First-principles data

Ti2TaSn in Fm-3m, (331) surface
functional: r2SCAN meta-GGA
surface energy: 1.9 J/m²

Fe4CoSiB2 in I4/mcm, No. 140
functional: r2SCAN meta-GGA
volume: 10 Å³ per atom

TmNiGa in Pnma, No. 62
functional: r2SCAN+DMFT at 600 K with a fixed double counting, paramagnetic
remark: 4f levels left out; 4f moments left out
paramagnet's gap by DMFT: 0.0 eV
mass enhancement by DMFT: 1.10
electronic heat capacity coefficient γ by DMFT, per formula unit: 4.1 mJ/(mol K²)
largest instantaneous local moment along one axis by DMFT: 1.00 μB
paramagnet's largest lasting local moment along one axis by DMFT: 0.00 μB

KSbTeO6 in Imma, No. 74, element: K, temperature: 1000, vacancies: 4
functional: PET-MAD, by classical dynamics
log10 of K's tracer diffusion coefficient (or its upper limit) at 1000 K with 4% of its sites empty, in dynamics under a universal potential: -7.39 cm²/s
log10 of K's ionic conductivity (or its upper limit) at 1000 K with 4% of its sites empty, in dynamics under a universal potential: -3.12 S/cm
activation energy of K's diffusion with 4% of its sites empty, in dynamics under a universal potential: 0.40 eV

NiAs-type scandium monotelluride
functional: r2SCAN meta-GGA
bulk modulus: 67 GPa

KDy2Cu3S5 in Cmcm
functional: r2SCAN+rVV10
volume: 20 Å³ per atom

CrGa4 in Pnnm, No. 58, (100) slab
functional: r2SCAN meta-GGA
work function: 4.2 eV

BeGeAsP in Cc, No. 9
functional: r2SCAN+rVV10
bulk modulus: 86 GPa

paramontroseite VO2 in Pnma
functional: HSE06 hybrid DFT
magnetic moment: 0.3 μB per atom

Th3As2N2 in C2/m, No. 12
functional: derived from the RPA on the volume (on r2SCAN's orbitals)
mass of Th per volume by the RPA: 7.33 g/cm³

RuSi4P4 in P1, No. 1
functional: HSE06 hybrid DFT
computed band gap: 2.2 eV
observed: band gap = 1.9 eV (powder, diffuse reflectance)

germanium monoselenide (GeSe) in Cmcm, No. 63
functional: HSE06 hybrid DFT
computed band gap: 0.0 eV
observed: GeSe (Pnma): band gap = 1.0 eV (single crystal, optical absorption)

Ti7W6O30 in P3, No. 143
functional: r2SCAN meta-GGA
formation energy: -2.7 eV per atom

CsAg3Se2 in C2/m
functional: HSE06 hybrid DFT
computed band gap: 1.0 eV

Ruddlesden-Popper barium orthostannate
functional: HSE06 hybrid DFT
computed least direct gap: 4.72 eV
computed band gap with spin-orbit coupling: 4.37 eV

LiSi3P3 in Pbam, No. 55
functional: r2SCAN meta-GGA
shear modulus: 24 GPa
Young's modulus: 61 GPa